{"compound": "tetragonal W2GeSiO8", "space_group": "I-4", "method": "r²SCAN", "volumetric mass density [g/cm³]": 8.070, "avg. NN distance rNN [Å]": 1.832, "lattice parameter a [Å]": 4.915, "unit-cell edge length c [Å]": 10.16}
{"compound": "cubic Cu3GaN", "space_group": "Pm-3m", "system": "external pressure of 7.5 GPa", "method": "PBE", "calculated band gap [eV]": 0.0}
{"compound": "MnNiP", "space_group": "P-62m", "method": "LDA", "remark": "doubtful: it includes the strain energy of another functional's geometry", "formation energy [eV/atom]": -0.6}
{"compound": "rhombohedral magnesium oxide", "space_group": "R-3m", "method": "revPBE", "calculated smallest direct gap [eV]": 4.283, "lab value": "MgO (Fm-3m): band gap 7.8 eV"}
{"compound": "orthorhombic Rb2NiTe2", "space_group": "Immm", "system": "sheared by +3% between the [100] and [010] axes", "method": "PBE", "E_strain [meV/atom]": 1.313, "shear stress σs [GPa]": 0.402}
{"compound": "cubic potassium hexabromorhenate", "system": "(111) in-plane biaxial strain of -2%", "method": "MACE-MPA-0 (machine-learned potential)", "remark": "not the ground state", "average volume per atom [A^3/atom]": 33, "lab value": "unstrained K2ReBr6 (Fm-3m): volume 31.65 Å³/atom (diffraction)"}
{"compound": "cubic Nb6PtAl", "space_group": "Pm-3", "method": "PBEsol", "volumetric mass density [g/cm³]": 9.575, "avg. NN distance rNN [Å]": 2.623, "lattice parameter a [Å]": 5.132, "avg. NN distance at the Nb site (14 neighbors) [Å]": 2.982}
{"compound": "Ta4NbC5", "space_group": "I4/mmm", "method": "PBE", "formation energy [eV/atom]": -0.7}
{"compound": "tetragonal Lu2Pd2Sn", "space_group": "P4/mbm", "method": "PET-OMat-S (machine-learned potential)", "remark": "without LO-TO splitting", "maximum zone-center phonon frequency (no LO-TO splitting) [cm-1]": 170}
{"compound": "trigonal YLuO3", "space_group": "P3m1", "system": "with the lattice vectors of LaLuO3", "method": "GW (G0W0 from PBE)", "remark": "doubtful", "calculated smallest direct gap [eV]": 4.969}
{"compound": "cubic Al2Pt", "space_group": "Fm-3m", "system": "with the lattice vectors of Al2Cu", "method": "r²SCAN", "bulk elastic modulus [GPa]": 205}
{"compound": "orthorhombic GeHfO4", "space_group": "Cmmm", "method": "PBE", "remark": "doubtful", "ε(0)": 22}
{"compound": "trigonal ZrTaC", "space_group": "P3m1", "method": "SevenNet-l3i5 (machine-learned potential)", "remark": "doubtful: the cell is unstable against strain in DFT", "bulk elastic modulus [GPa]": 179}
{"compound": "orthorhombic HfNb2TiO8", "space_group": "Cmm2", "system": "(010) in-plane biaxial strain of +3%", "method": "PBEsol", "maximum site-projected spin moment [μ_B]": 0.661, "E_strain [meV/atom]": 31.80, "average in-plane stress (tensile positive) [GPa]": 14.10}
{"compound": "rock-salt lithium fluoride", "method": "PBE", "Debye temperature from elastic constants [K]": 711.0, "lab value": "Debye temperature 732 K (calorimetric, low-temperature limit)"}
{"compound": "InGaS2", "space_group": "P-6m2", "system": "-2.25% uniaxial strain along [1-100]", "method": "HSE06@PBE", "calculated band gap [eV]": 2.0}
{"compound": "monoclinic TiV3Co4Si4", "space_group": "Pm", "system": "uniaxially strained by -1.6% along [100]", "method": "revTPSS", "D(E) averaged from about 0.4 eV below to about 0.4 eV above EF [states/eV per atom]": 0.733}
{"compound": "cubic SnGe", "space_group": "F-43m", "method": "LDA", "average volume per atom [A^3/atom]": 28}
{"compound": "β-cristobalite silica", "space_group": "I-42d", "system": "(001) in-plane biaxial strain of +0.5%", "method": "SevenNet-0+D3(BJ) (machine-learned potential)", "E_strain [meV/atom]": 0.073, "average in-plane stress (tensile positive) [GPa]": 0.164}
{"compound": "cubic Hf3NbO8", "space_group": "Pm-3m", "system": "(001) in-plane biaxial strain of +3%", "method": "r²SCAN", "remark": "doubtful", "E_strain [meV/atom]": 35.44}
{"compound": "ZnSc2O4", "space_group": "Fd-3m", "method": "PBEsol", "lattice parameter a [Å]": 8.693, "volumetric mass density [g/cm³]": 4.434, "avg. NN distance rNN [Å]": 2.039, "min. Sc–1NN distance [Å]": 2.100, "maximum first-shell bond length around scandium [Å]": 2.100}
{"compound": "Co2PtPd", "space_group": "Pmmm", "method": "LAK", "calculated band gap [eV]": 0.0}
{"compound": "monoclinic ZrPtAs2Cl2", "space_group": "P2/m", "method": "PBE", "formation energy [eV/atom]": -0.5}
{"compound": "tetragonal Sr2ZrSnO6", "space_group": "P4/m", "method": "AM05", "me* [m₀]": 0.44}
{"compound": "orthorhombic BaSrHfZrO6", "space_group": "Pmmm", "method": "PBE0@PBE", "calculated band gap [eV]": 6.0}
{"compound": "MnP-type platinum silicide", "system": "uniaxial ε_[100] = +3%, ε⊥ = 0", "method": "PBE", "D(E) averaged from about 0.2 eV below to about 0.2 eV above EF [states/eV per atom]": 0.265, "E_strain [meV/atom]": 10.12, "uniaxial normal stress (compression negative) [GPa]": 6.702}
{"compound": "copper(I) iodide", "system": "two-dimensional crystal", "method": "PET-OMat-S (machine-learned potential)", "remark": "without LO-TO splitting", "maximum zone-center phonon frequency (no LO-TO splitting) [cm-1]": 163}
{"compound": "B2 LuAu", "space_group": "Pm-3m", "system": "+3% biaxial strain in the (001) plane", "method": "r²SCAN", "remark": "doubtful", "E_strain [meV/atom]": 12.46}
{"compound": "monoclinic TaNb2V3N6", "space_group": "Pm", "method": "PBEsol", "lattice parameter a [Å]": 5.620, "lattice constant b [Å]": 2.844, "unit-cell edge length c [Å]": 7.367, "volumetric mass density [g/cm³]": 8.717, "avg. NN distance rNN [Å]": 2.098, "lattice parameter β (conventional cell) [degrees]": 102.4}
{"compound": "Ag2Au7Sn2Bi", "space_group": "P3m1", "method": "PBE", "average volume per atom [A^3/atom]": 20}
{"compound": "orthorhombic Sc2Hf5ZrN2", "space_group": "Amm2", "method": "PBEsol", "maximum first-shell bond length around hafnium [Å]": 2.353}
{"compound": "monoclinic Y5V2O12", "space_group": "C2/m", "method": "r²SCAN", "total magnetic moment per atom [μB/atom]": 0.1}